1. AgInSe2 (P42/m), +1% uniaxial strain along [100]: DFT-r2SCAN atomic volume 34 Å³/atom; vs measured: unstrained AgInSe2 (I-42d): volume 27.00 Å³/atom (diffraction)
2. USnO₄ (I4₁/amd): SevenNet-l3i5 (machine-learned potential) atomic volume 15 Å³/atom